Computed values

PBE predicts that AgAlO<sub>2</sub> in P6<sub>3</sub>/mmc, no. 194 has a wavenumber of the lowest-lying optical phonon at the Brillouin zone centre (negative if imaginary) of 51.66 1/cm.

In the lab, Mg2As2O7 (C2/m) shows a density of 4.004 g/cm³ (thortveitite type, X-ray density) and a = 6.567, b = 8.524, c = 4.739 Å (X-ray diffraction, on the paper's own axes). PBEsol gives thortveitite-type Mg<sub>2</sub>As<sub>2</sub>O<sub>7</sub> a calculated density of 3.944 g/cc, a mean nearest-neighbour distance of 1.766 Å, a unit-cell parameter a of 6.476 Å, a cell parameter along the b axis of 8.612 Å, a unit-cell parameter c of 4.801 Å and a cell angle beta (conventional cell) of 102.5 °.

LDA gives NaLiY2S4 in Cm a V/N of 20.1 A^3/atom.

vdW-DF-cx predicts that TiPdGe in P-62m has an average DOS within approximately ±0.2 eV of the Fermi level of 0.471 states/eV per atom.

SCAN gives CdAg<sub>3</sub> in I4/mmm, no. 139 an average DOS within approximately ±0.2 eV of the Fermi level of 0.249 states/eV per atom and an avg. Fermi velocity v<sub>F</sub> of 14.71 10⁵ m/s.

r2SCAN predicts that TiTa<sub>2</sub>NbC<sub>4</sub> in P2/m, no. 10 (-0.75% (001) biaxial strain) has a unit-cell parameter a of 5.394 Å, a cell parameter along the b axis of 3.119 Å, a unit-cell parameter c of 5.459 Å, a calculated density of 10.54 g/cc, a mean nearest-neighbour distance of 2.205 Å and a shortest Ta–neighbor distance in the first coordination shell of 2.202 Å.

r2SCAN predicts that Au2ZnSnSe4 in I-42m has a unit-cell parameter a of 5.835 Å, a unit-cell parameter c of 12.23 Å, a calculated density of 7.129 g/cc and a mean nearest-neighbour distance of 2.528 Å.

PBE+D3(BJ) predicts that VSnSe<sub>4</sub> in P-3m1, no. 164 has a V/N of 22.4 A^3/atom.